First-principles data

Y2Ni2Sn, (010) film, about 11 Å thick, with Pt for the outermost Ni / AM05 / D(E) averaged from about 0.2 eV below to about 0.2 eV above EF 0.689 states/eV per atom
Cu3SbSe4 (I-42m) / r2SCAN / D(E) averaged from about 0.4 eV below to about 0.4 eV above EF 0.338 states/eV per atom
orthorhombic ordered Ta0.0625Nb0.9375 (Cmmm), neutral missing Nb atom (site 4 of 7), cell size N_atoms = 32 / r2SCAN / avg. 1NN radial relaxation around the defect (+ outward, − inward) -0.082 angstrom / greatest distance moved by any host atom 0.109 angstrom
orthorhombic As2 Co2 Ni3 (Ibam) / HSE06 (remark: doubtful: it includes the strain energy of another functional's geometry) / formation energy per atom 0.0 eV atom⁻¹
Mn2Ga5 (P4/mbm) / SevenNet-0 (machine-learned potential) / average volume per atom 15 Å3/atom [experimental value: volume 15.19 Å³/atom (293 K, diffraction)]
Ta3Pd (Pm-3n) / r2SCAN / crystal density 15.60 g/cc / average nearest-neighbor distance 2.662 angstrom / length of lattice vector a 5.171 angstrom / mean bond length at the Pd site for 12-fold coordination 2.890 angstrom
trigonal Hf3 S3 Se7 Ta2 (P3m1) / optB88-vdW / D(E) averaged from about 0.4 eV below to about 0.4 eV above EF 0.323 states/eV per atom
rhombohedral Al1 Fe3 N4 (R3m) / PBEsol / length of lattice vector a 3.009 angstrom / lattice parameter c 29.17 angstrom